crystal, space group, system, method, remark, result, observed
C2SiTi, R3m, biaxially strained by +1% in the (0001) plane, DFT (r2SCAN), -, "hole mass (harmonic mean over directions) 1.354 m_e; energy relative to the unstrained cell 2.993 meV/atom; mean in-plane stress, positive in tension 4.014 GPa", -
WS2 (tungsten disulfide), -, 2D slab, GFN1-xTB (tight binding), -, hole mass (harmonic mean over directions) 0.667 m_e, -
ZnSnAs2 (zinc tin arsenide), P-4m2, -, SevenNet-l3i5 (machine-learned potential), -, volume 26.4 Å³/atom, ZnSnAs2 (I-42d): volume 25.04 Å³/atom (diffraction)
CuPt-ordered In0.5Ga0.5As, -, -, PET-OMAD-S (machine-learned potential), without LO-TO splitting, highest zone-center phonon 240 cm-1, -
FeCoPdAu, Pmmm, -, DFT-PBE, -, magnetic moment 1.29 μB/atom, -
CoO2Zn, R-3m, C2/m symmetry prior to optimization, SevenNet-l3i5 (machine-learned potential), -, energy relative to the P3m1 structure 77.22 meV/atom, -
Ge2IrNiPd2, P-4m2, [001] axis strained uniaxially by -0.8%, DFT-PBE, -, "density of states within about 0.2 eV of the Fermi level 0.386 states/eV per atom; energy relative to the unstrained cell 0.616 meV/atom; uniaxial stress, positive in tension -1.522 GPa", -
CuAlSiSe4, Ama2, -, DFT (LDA), doubtful: it includes the strain energy of another functional's geometry, formation energy -0.37 eV/atom, -
PdAuSn2, P-3m1, -, WC, -, computed band gap 0.00 eV, -
MoP2Zr, Imm2, [001] axis strained uniaxially by +1%, DFT-PBEsol, -, "density of states within about 0.2 eV of the Fermi level 0.293 states/eV per atom; energy relative to the unstrained cell 0.860 meV/atom; uniaxial stress, positive in tension 1.783 GPa", -
ordered Si0.5Ge0.5, P-6m2, biaxially strained by -0.5% in the (10-10) plane, DFT-PBE, -, "energy relative to the unstrained cell 0.621 meV/atom; mean in-plane stress, positive in tension -0.913 GPa", -
InScSe3, P63/mmc, -, MACE-MPA-0 (machine-learned potential), -, formation energy -0.97 eV/atom, -
ordered Hf0.5Zr0.5O2, P-4m2, under 8 GPa, HSE06@PBE, -, computed band gap 6.23 eV, -
fct CoPt, -, -, MACE-MPA-0 (machine-learned potential), -, volume 13.5 Å³/atom, volume 13.34 Å³/atom (diffraction)
AsBrZn2, P2, "biaxially strained by +1.6% in the (001) plane, cell otherwise fixed", PET-MAD-S 1.6+D3(BJ) (machine-learned potential), -, "energy relative to the unstrained cell 2.914 meV/atom; mean in-plane stress, positive in tension 1.231 GPa", -
AsGa6P2Sb3, Pm, biaxially strained by -1.6% in the (001) plane, DFT-PBEsol, -, volume 24.0 Å³/atom, -
CuH2Li, R-3m, R-3m symmetry prior to optimization, r2SCAN+D3(BJ), doubtful: it includes the strain energy of another functional's geometry, formation energy -0.14 eV/atom, -
HfSi4Ti2V, Pmmm, -, optB86b-vdW, -, computed band gap 0.00 eV, -
ordered Ge2.5Si0.5N4, F-43m, -, PBE+D3, doubtful: it includes the strain energy of another functional's geometry, formation energy -0.14 eV/atom, -
InGaAlP3, Imm2, -, hybrid DFT (HSE06), -, computed band gap 2.21 eV, -
GdGe2Ru2, I4/mmm, "biaxially strained by +1% in the (001) plane, cell otherwise fixed", DFT-PBEsol, -, magnetic moment 1.41 μB/atom, "unstrained GdGe2Ru2 (I4/mmm): saturation moment per atom 1.4 μB (in a saturating field, 2 K, vibrating-sample magnetometry)"
NbTaC2, P4/mmm, -, DFT (r2SCAN), -, elastic constant C13 115.8 GPa; elastic constant C33 759.3 GPa; elastic constant C44 195.2 GPa, -
FeGaO6Sb2, R3, biaxially strained by -4.5% in the (0001) plane, SevenNet-0 (machine-learned potential), -, volume 12.0 Å³/atom, -
HfN4NbRuTi, P2/m, -, DFT-PBEsol, -, mean distance from the Ru site to its 6 nearest neighbours 2.210 Å, -